Calculated properties

monoclinic HfZrS4 (space group #15), two-dimensional crystal, layer count 2 by r2SCAN+D3(BJ)+SOC -> CBM depth below vacuum 5.22 eV
rhombohedral CaGe2As2 (space group #166), two-dimensional crystal, layer count 3 by HSEsol -> CBM depth below vacuum 3.72 eV
hexagonal zirconium diselenide (space group #186), two-dimensional crystal, layer count 2 by TASK -> CBM depth below vacuum 4.84 eV [expt.: ZrSe2 (P-3m1): electron affinity 5.02 eV ((001) face, photoemission threshold minus known band gap)]
Rb2MgHF3, (100) film, about 10 Å thick ({100} on the underlying tetragonal axes), with Tl for the outermost Rb by PBEsol -> CBM depth below vacuum 2.77 eV
AmI2 (space group P21/c), (001) surface, 7.6 Å film by PBEsol -> CBM depth below vacuum 3.90 eV
hexagonal lithium borocarbide (space group #194), (11-20) slab, film thickness 5.5 Å by revTPSS -> CBM depth below vacuum 3.21 eV
Bi2Sb4S4Te5, Sn substituting for Bi (SnBi) (next to 2 S and 4 Te) in a sheet, 1/4 substitution by HISS (remark: doubtful) -> CBM depth below vacuum 5.20 eV
orthorhombic GaB4As5 (space group #44), (100) slab, film thickness 5.2 Å by HSE06 -> CBM depth below vacuum 5.44 eV
monoclinic In3Ga3STe5 (space group #8), two-dimensional crystal, 1 ML by LDA (remark: doubtful) -> CBM depth below vacuum 4.23 eV
orthorhombic Ge4SSe3 (space group #36), two-dimensional crystal, 1 ML by LDA -> CBM depth below vacuum 3.70 eV
MgPbSe2 (space group C2/m), (100) surface, 10.1 Å film by r2SCAN -> CBM depth below vacuum 3.62 eV
cubic diamond (carbon), (111) slab, 8.2-Å-thick slab passivated with hydrogen by HSE06 -> CBM depth below vacuum 0.61 eV
orthorhombic Rb2TeSe2 (space group #36), (110) slab, film thickness 6.3 Å by r2SCAN -> CBM depth below vacuum 2.11 eV
Cu2HfSe3 (space group P21/m), sheet, 2 layers by LDA -> CBM depth below vacuum 4.70 eV
cubic Cs2PoAt6 (space group #225), (111) slab, film thickness 20.7 Å by PBEsol (remark: doubtful: the cell isn't fully relaxed) -> CBM depth below vacuum 4.54 eV
MgMn2O8, Re substituting for Mn (ReMn) in a sheet, 1/6 substitution by r2SCAN+rVV10 (remark: doubtful) -> CBM depth below vacuum 6.62 eV
monoclinic Ge4SSe2Te (space group #6), two-dimensional crystal, layer count 2 by LDA (remark: doubtful) -> CBM depth below vacuum 3.79 eV
GeO (space group Imm2), sheet, 2 layers by r2SCAN+rVV10 -> CBM depth below vacuum 3.13 eV
indium(III) telluride, Al substituting for In (AlIn) (site 1 of 2) in a sheet, 1/14 substitution by HSE06 -> CBM depth below vacuum 3.67 eV
monoclinic AgBi2O3F (space group #11), (010) slab, film thickness 3.5 Å by r2SCAN+D4 -> CBM depth below vacuum 2.29 eV
WMo2Se3Te3, neutral Se-on-Te antisite (next to 2 Mo and 1 W) in a sheet, 27-atom cell by PBEsol (remark: doubtful) -> CBM depth below vacuum 3.60 eV
FrSnAs (space group P63mc), (10-10) surface, 7.3 Å film by HSE06 -> CBM depth below vacuum 2.26 eV
monoclinic SrLa2SnO6 (space group #14), (001) slab, film thickness 12.0 Å by PBEsol -> CBM depth below vacuum 3.18 eV
tetragonal Pb3Sn2S3Se2 (space group #107), (110) slab, film thickness 11.8 Å by PBEsol -> CBM depth below vacuum 3.48 eV
monoclinic Hf2ZrTiSe8 (space group #12), two-dimensional crystal, layer count 2 by HSE12s -> CBM depth below vacuum 5.18 eV
Fr2NiCl6 (space group Fm-3m), (110) surface, 7.3 Å film by r2SCAN -> CBM depth below vacuum 5.80 eV
monoclinic CuSn2GaO4 (space group #12), (100) slab, film thickness 11.3 Å by r2SCAN+D3(BJ)-ATM -> CBM depth below vacuum 3.29 eV
ε-indium sulfide, (10-10) slab, film thickness 3.8 Å by r2SCAN+D4 -> CBM depth below vacuum 4.32 eV
tetragonal BaMg2Bi2 (space group #139), (101) slab, film thickness 4.4 Å by mBEEF -> CBM depth below vacuum 3.17 eV
In8Te3Se3S2, two-dimensional crystal by HSE06 (remark: doubtful) -> CBM depth below vacuum 4.07 eV
tetragonal Sr2CaBN3 (space group #123), (110) slab, film thickness 13.0 Å by r2SCAN+SOC -> CBM depth below vacuum 1.35 eV
MnTa2F12 (space group P-1), sheet, 1 layer by HSE06 -> CBM depth below vacuum 3.51 eV